Computed values

LiThAs (space group I4/mmm) / r²SCAN / bulk modulus B0: 64 GPa
Gd2(CN2)3 (space group #12) / r2SCAN+rVV10 / bulk modulus B0: 108 GPa
CsLaO2 (space group #194) / r2SCAN+rVV10 / bulk modulus B0: 74 GPa
ZrTa2V6 (space group #141) / r²SCAN / bulk modulus B0: 182 GPa
TlBiPd2O6 (space group #66) / r2SCAN+rVV10 / bulk modulus B0: 171 GPa
Sc2NiAl4Si2 (space group #139) / r²SCAN / bulk modulus B0: 110 GPa
LaOsBH (space group P4/nmm) / r²SCAN / bulk modulus B0: 95 GPa
FeBO3 (space group Pnma) / r2SCAN+U / bulk modulus B0: 186 GPa [expt.: FeBO3 (rhombohedral calcite-type, low-pressure high-spin, R-3c): bulk modulus = 200.1 GPa (single crystal, 298 K, single-crystal XRD)]
Lu2Rh6B (space group #225) / r²SCAN / bulk modulus B0: 203 GPa
TaO2Cl (tantalum dioxychloride) (space group #62) / r2SCAN+rVV10 / bulk modulus B0: 44 GPa
YNi3B2 (space group #191) / r²SCAN / bulk modulus B0: 202 GPa
tetragonal CsPb2Br5 / r2SCAN+rVV10 / bulk modulus B0: 19 GPa [expt.: bulk modulus = 11.5 GPa (tetragonal layered, high-pressure diffraction)]
PdCrO2 delafossite / r²SCAN / bulk modulus B0: 190 GPa
CeFe2Si2 (space group #139) / r²SCAN / bulk modulus B0: 94 GPa
Pd3Bi2 (space group #187) / r²SCAN / bulk modulus B0: 107 GPa
ZrBeP (space group #194), non-spin-polarized / r²SCAN / bulk modulus B0: 153 GPa
La2Pt2Pb (space group #127) / r2SCAN+rVV10 / bulk modulus B0: 93 GPa
K2HgBr4 (space group Pbam) / r2SCAN+rVV10 / bulk modulus B0: 20 GPa
GdYAl2O6 (space group #11) / r²SCAN / bulk modulus B0: 206 GPa
V4FeZnB4 (space group P4/m) / r²SCAN / bulk modulus B0: 246 GPa
MoCrBH (space group #127), non-spin-polarized / r²SCAN / bulk modulus B0: 292 GPa
YBeBN (space group #129) / GGA-PBE / bulk modulus B0: 156 GPa
LiAu4 (space group #87) / GGA-PBE / bulk modulus B0: 109 GPa
Ti2Nb3Re2Cu (space group #123) / r²SCAN / bulk modulus B0: 199 GPa
cubic cesium potassium antimonide / r2SCAN+rVV10 / bulk modulus B0: 16 GPa
Rb4Cu4Br7Cl4 (space group #123), non-spin-polarized / r2SCAN+rVV10 / bulk modulus B0: 33 GPa
ReRu4B5 (space group #38) / r²SCAN / bulk modulus B0: 331 GPa
MnPd3O8 (space group #166) / r²SCAN / bulk modulus B0: 96 GPa
YNi2Si2 (space group #139) / r²SCAN / bulk modulus B0: 146 GPa
W4NiB4H (space group #71) / r²SCAN / bulk modulus B0: 333 GPa
CsNaLa2O4 (space group Pm) / r2SCAN+rVV10 / bulk modulus B0: 50 GPa
ScPt2Ge (space group #63) / r²SCAN / bulk modulus B0: 171 GPa